Simulation summary

GaAlAsSb (space group #160), +1.5% shear strain between [1-100] and [11-20] by GW (G0W0 from PBE) (remark: doubtful: the step to a band edge, which was taken from another method's bands, may not hold here) → calculated minimum direct band gap 1.107 eV
ZnAlC (space group #216) by DFT-PBE → total DOS at the Fermi energy 0.543 states/eV per atom, mean carrier speed at the Fermi energy 6.974 10⁵ m/s
ordered In$_{0.5}$Al$_{0.5}$Sb (space group #160), at 2 GPa by DFT-PBE → wavenumber of the lowest-lying optical phonon at the Brillouin zone centre (negative if imaginary) 36.31 cm⁻¹
NiAs-type MoN (space group P63/mmc) by r²SCAN+rVV10 → volume 9.9 Å^3/atom [observed: MoN (P63mc): volume = 10.01 Å³/atom (diffraction)]
BiSb (bismuth antimonide) (space group #216) by PBE+D3(BJ) → density of electronic states g(E) within roughly 0.2 eV on either side of the Fermi level 0.496 states/eV per atom, mean carrier speed at the Fermi energy 5.456 10⁵ m/s, ΔE (vs. R3m phase) 369.7 meV per atom
ScHS$_{2}$ (space group #36), +1% biaxial strain in the (010) plane by PBE+D3(BJ) → E$_{strained}$ − E$_{unstrained}$ 1.277 meV per atom, mean in-plane stress (negative in compression) 1.121 GPa
CdZnSeTe (space group #160) by optB88-vdW → wavenumber of the lowest-lying optical phonon at the Brillouin zone centre (negative if imaginary) 50.57 cm⁻¹
Hg2SSe (space group Cm), +2.4% biaxial strain in the (001) plane by r²SCAN+rVV10 → E$_{strained}$ − E$_{unstrained}$ 5.155 meV per atom, mean in-plane stress (negative in compression) 1.275 GPa
RuNbO4 (space group Cmmm), +2.4% biaxial strain in the (100) plane by DFT-PBE → total magnetic moment per atom 0.15 Bohr magnetons per atom
shandite-type Ni$_{3}$Sn$_{2}$S$_{2}$ (space group #166), -1% biaxial strain in the (10-10) plane by PET-OMat-S (machine-learned potential) → volume 16.5 Å^3/atom [observed: unstrained Ni3Sn2S2 (R-3m): volume = 16.25 Å³/atom (diffraction)]
GeSiN$_{2}$O (space group #8), +3% biaxial strain in the (001) plane by DFT-HSE06 → calculated bandgap energy 4.50 eV
RuCo$_{3}$Si$_{4}$ (space group #146), +0.5% uniaxial strain along [1-100] by DFT-PBEsol → volume 11.3 Å^3/atom